compound  space group  case  measured  theory  result
CsCl-type SiRu  Pm-3m  -  a = 2.9 Å (α, CsCl type), density 8.5 g/cm³ (β, B2)  DFT (PBEsol)  lattice parameter a 2.909 Å; crystal density 8.711 g cm⁻³; avg. NN distance rNN 2.519 Å; shortest center-to-vertex distance in the Ru coordination polyhedron 2.519 Å; largest Ru–ligand distance in the first coordination shell 2.519 Å
Fe3SnGe  R3m  -0.75% biaxial strain in the (0001) plane  -  DFT (PBE)  lattice parameter a 5.144 Å; unit-cell parameter c 19.40 Å; crystal density 8.040 g cm⁻³; avg. NN distance rNN 2.542 Å; shortest center-to-vertex distance in the Sn coordination polyhedron 2.581 Å; largest Sn–ligand distance in the first coordination shell 2.778 Å
CdCoTi2O6  Pmc21  -  -  PBE+U  lattice parameter a 7.597 Å; b-axis length 5.318 Å; unit-cell parameter c 5.367 Å
wurtzite ZnO  P63mc  -  a = 3.25, c = 5.19 Å (zincite), density 5.6 g/cm³ (zincite, synthetic)  DFT (PBEsol)  lattice parameter a 3.238 Å; unit-cell parameter c 5.225 Å; crystal density 5.698 g cm⁻³; avg. NN distance rNN 1.973 Å
MgZnSe2  R3m  +1.5% uniaxial strain along [11-20]  -  DFT (PBEsol)  lattice parameter a 4.077 Å; unit-cell parameter c 20.07 Å; crystal density 4.226 g cm⁻³; avg. NN distance rNN 2.472 Å; shortest center-to-vertex distance in the Se coordination polyhedron 2.439 Å; largest Se–ligand distance in the first coordination shell 2.579 Å
SrPd2As2  I4/mmm  at 4 GPa  SrPd2As2 (I4/mmm) at ambient pressure: a = 4.383, c = 10.179 Å  DFT-LDA  lattice parameter a 4.262 Å; unit-cell parameter c 10.06 Å; crystal density 8.184 g cm⁻³; avg. NN distance rNN 2.631 Å; shortest center-to-vertex distance in the Pd coordination polyhedron 2.488 Å; largest Pd–ligand distance in the first coordination shell 2.488 Å
monoclinic CoAs2  -  -  a = 5.911, b = 5.868, c = 5.959 Å (powder, on the paper's own axes), density 7.2 g/cm³  DFT (PBEsol)  lattice parameter a 5.860 Å; b-axis length 5.814 Å; unit-cell parameter c 5.920 Å; crystal density 7.657 g cm⁻³; avg. NN distance rNN 2.314 Å; interaxial angle β in the conventional cell 116.1 deg
Fe3SSe2  P4/nmm  +1.6% biaxial strain in the (001) plane  -  rev-vdW-DF2  lattice parameter a 3.683 Å; unit-cell parameter c 15.55 Å; crystal density 5.629 g cm⁻³; avg. NN distance rNN 2.234 Å; shortest center-to-vertex distance in the Fe coordination polyhedron 2.162 Å; largest Fe–ligand distance in the first coordination shell 2.605 Å